First-principles data

WC run on Ag₂Au (100) (space group Immm), 5.7 Å film (remark: doubtful) finished: average DOS within approximately ±0.2 eV of the Fermi level = 0.370 states/eV per atom
r2SCAN run on Sc3CoAg2 (space group Cmmm), neutral Sc vacancy (14-fold site), 36-atom cell finished: mean outward NN displacement Δr around the defect = -0.217 Å, maximum change in position of a host atom = 2.706 Å
PBEsol run on TlGdS₂ (space group R-3m), P replacing S (PS), 25% P finished: a = 4.027 Å, lattice parameter c = 21.28 Å, ⟨d_NN⟩ (dopant site, 3-fold coordination) = 2.798 Å, relative change in volume per atom = -2.569 %
r2SCAN run on PtGe₂ (110) (space group Pnnm), 12.7 Å film finished: surface energy = 0.99 J m-2
HSE06+D3(BJ) run on beta-InSe finished: calculated largest energy gap near the Fermi level = 1.240 eV, calculated electronic gap between occupied and empty levels = 1.240 eV [experimental value: band gap = 1.28 eV]
AM05 run on SiSn (space group R3m) finished: calculated largest energy gap near the Fermi level = 0.403 eV, calculated electronic gap between occupied and empty levels = 0.403 eV
LDA run on ordered PbS₀.₅Se₀.₅ (space group Pm), Te replacing S (TeS) (site 1 of 3), 1 in 12 (remark: doubtful: it includes the strain energy of another functional's geometry) finished: energy of substitution = 0.71 eV
PBEsol run on Sn₃La₄Sr₂O₂ (space group I4/mmm) finished: formation enthalpy = -1.53 eV/atom
HSE06 run on Rb₂N₃I (100) (space group P4/mbm), 12.4 Å film finished: calculated band-gap energy = 4.88 eV
PBEsol run on Al₃Cu₂Ir₂Ru₃ (space group P-1), neutral Ru vacancy (VRu) (8-fold site), 30-atom cell, from the pure elements finished: formation enthalpy = 0.86 eV
r2SCAN run on Hf₂Si (space group I4/mcm) finished: a = 6.559 Å, lattice parameter c = 5.169 Å, mass density = 11.50 g/cm^3, mean nearest-neighbour (NN) spacing = 2.723 Å, shortest interatomic distance = 2.584 Å [experimental value: a = 6.553, c = 5.186 Å (polycrystal, X-ray powder diffraction), density = 11.7 g/cm³ (tetragonal, calculated from lattice constants)]
PBEsol run on La6SbBi5 (space group C2/m), (010) surface, 20.8 Å film finished: surface energy = 0.96 J m-2